Simulation summary

Task: estimate the r²SCAN+D4 result for antifluorite dilithium selenide in Fm$\bar{3}$m, #225 (at 1.5 GPa).
Answer: directional harmonic mean hole mass ⟨1/m$_h$*⟩⁻¹ 0.601 m0

Q: What does PBE give for BaCO$_3$ (barium carbonate) in R3m, #160 (+4.5% uniaxial strain along [0001], other dimensions held) (remark: doubtful)?
A: The directional harmonic mean hole mass ⟨1/m$_h$*⟩⁻¹ is 2.442 m0.

Task: estimate the PBE result for Tl2SiF6 in Fm-3m.
Answer: directional harmonic mean hole mass ⟨1/m$_h$*⟩⁻¹ 1.202 m0

Task: estimate the PBE result for stishovite (silicon(IV) oxide) (at 2 GPa).
Answer: directional harmonic mean hole mass ⟨1/m$_h$*⟩⁻¹ 1.273 m0

Task: estimate the LDA result for CsBiSe$_2$ in R$\bar{3}$m, #166 (remark: doubtful).
Answer: directional harmonic mean hole mass ⟨1/m$_h$*⟩⁻¹ 0.553 m0

Q: What does PBEsol give for AlBAs2 in P-4m2?
A: The directional harmonic mean hole mass ⟨1/m$_h$*⟩⁻¹ is 0.216 m0, the Hill-averaged shear modulus G$_H$ is 61.95 GPa, the Young's modulus (Voigt–Reuss–Hill average) is 152.9 GPa, the elastic stiffness constant C$_{11}$ is 186.4 GPa and the elastic stiffness constant C$_{12}$ is 27.80 GPa.

Task: estimate the GLLB-SC result for wurtzite ZnS in P63mc (+3% biaxial strain in the (0001) plane, other dimensions held).
Answer: directional harmonic mean hole mass ⟨1/m$_h$*⟩⁻¹ 0.457 m0
As measured, unstrained ZnS (P63mc) has a hole mass of 0.49 m_e (in the basal plane, top).

Task: estimate the r2SCAN result for CaZn$_2$P$_2$ in P$\bar{3}$m1, #164 (-2% uniaxial strain along [0001]).
Answer: directional harmonic mean hole mass ⟨1/m$_h$*⟩⁻¹ 0.248 m0, strain-induced change in total energy 2.768 meV/atom and uniaxial tensile stress (negative in compression) -2.461 GPa

Task: estimate the PBEsol result for GaP (gallium monophosphide) (at 2 GPa).
Answer: directional harmonic mean hole mass ⟨1/m$_h$*⟩⁻¹ 0.214 m0, Hill-averaged shear modulus G$_H$ 54.46 GPa, Young's modulus (Voigt–Reuss–Hill average) 137.0 GPa, elastic stiffness constant C$_{11}$ 144.3 GPa and elastic stiffness constant C$_{12}$ 69.18 GPa
Measurements on GaP (F-43m) at ambient pressure find a shear modulus of 56.5 GPa, a Young's modulus of 140 GPa and a C11 of 140.5 GPa (298 K). Measurements on GaP (zincblende, F-43m) find a C12 of 62.53 GPa (single crystal, 300 K, n-type, 1-8e16 cm-3). Measurements on GaP (zincblende, F-43m) at ambient pressure find a hole mass of 0.5 m_e (300 K).

Task: estimate the WC result for InBPSb in R3m, #160.
Answer: directional harmonic mean hole mass ⟨1/m$_h$*⟩⁻¹ 0.151 m0

Q: What does LDA give for RbN3 in P4/mmm (at 8 GPa) (remark: doubtful)?
A: The directional harmonic mean hole mass ⟨1/m$_h$*⟩⁻¹ is 1.628 m0.

Q: What does mBJ give for Cd$_2$ZnSe$_3$ in I$\bar{4}$m2, #119?
A: The directional harmonic mean hole mass ⟨1/m$_h$*⟩⁻¹ is 0.407 m0.

Task: estimate the r2SCAN result for Ag2PtCl6 in Fm-3m.
Answer: directional harmonic mean hole mass ⟨1/m$_h$*⟩⁻¹ 1.718 m0

Task: estimate the r2SCAN result for InAlSb$_2$ in P$\bar{4}$m2, #115.
Answer: directional harmonic mean hole mass ⟨1/m$_h$*⟩⁻¹ 0.125 m0

Q: What does PBE give for InP (indium monophosphide) (at 2 GPa)?
A: The directional harmonic mean hole mass ⟨1/m$_h$*⟩⁻¹ is 0.121 m0.
Experiment gives InP (F-43m) at ambient pressure a hole mass of 0.4 m_e (298 K).

Task: estimate the PBEsol result for KMgH$_3$ (potassium magnesium hydride) in Pm$\bar{3}$m, #221 (-2.25% uniaxial strain along [111]).
Answer: directional harmonic mean hole mass ⟨1/m$_h$*⟩⁻¹ 0.643 m0, Hill-averaged shear modulus G$_H$ 35.38 GPa, Young's modulus (Voigt–Reuss–Hill average) 81.80 GPa, uniaxial tensile stress (negative in compression) -2.101 GPa and Hill-averaged Poisson ratio 0.156

Task: estimate the PBE result for InGaAlN$_3$ in P3m1, #156 (remark: doubtful).
Answer: directional harmonic mean hole mass ⟨1/m$_h$*⟩⁻¹ 0.353 m0

Q: What does GLLB-SC give for B1 barium monosulfide (+0.75% biaxial strain in the (111) plane)?
A: The directional harmonic mean hole mass ⟨1/m$_h$*⟩⁻¹ is 0.700 m0.

Q: What does LDA give for CaAgTeF in P4/nmm, #129 (remark: doubtful)?
A: The directional harmonic mean hole mass ⟨1/m$_h$*⟩⁻¹ is 0.409 m0.

Task: estimate the optB88-vdW result for CsLi$_3$F$_4$ in Pm$\bar{3}$m, #221 (remark: doubtful).
Answer: directional harmonic mean hole mass ⟨1/m$_h$*⟩⁻¹ 0.977 m0

Q: What does PBEsol give for ZnSiN$_2$ (zinc silicon nitride) in R$\bar{3}$m, #166?
A: The directional harmonic mean hole mass ⟨1/m$_h$*⟩⁻¹ is 0.666 m0, the Hill-averaged shear modulus G$_H$ is 126.9 GPa, the Young's modulus (Voigt–Reuss–Hill average) is 326.1 GPa, the elastic stiffness constant C$_{11}$ is 547.8 GPa and the elastic stiffness constant C$_{12}$ is 133.6 GPa.

Q: What does PBE give for Bi$_2$O$_2$Se (bismuth oxyselenide) in I4/mmm, #139 (+1.5% biaxial strain in the (001) plane)?
A: The directional harmonic mean hole mass ⟨1/m$_h$*⟩⁻¹ is 0.493 m0.
Measurements on unstrained Bi2O2Se (I4/mmm) find a hole mass of 2.41 m_e (single crystal, longitudinal, ARPES).

Task: estimate the PBEsol+D3(BJ) result for InAlN2 in P3m1.
Answer: directional harmonic mean hole mass ⟨1/m$_h$*⟩⁻¹ 0.400 m0

Q: What does PBEsol give for GaB$_2$N$_2$P in I$\bar{4}$m2, #119 (+3.6% biaxial strain in the (001) plane)?
A: The directional harmonic mean hole mass ⟨1/m$_h$*⟩⁻¹ is 0.357 m0, the Hill-averaged shear modulus G$_H$ is 136.7 GPa, the Young's modulus (Voigt–Reuss–Hill average) is 326.2 GPa, the elastic stiffness constant C$_{11}$ is 374.3 GPa and the elastic stiffness constant C$_{12}$ is 25.38 GPa.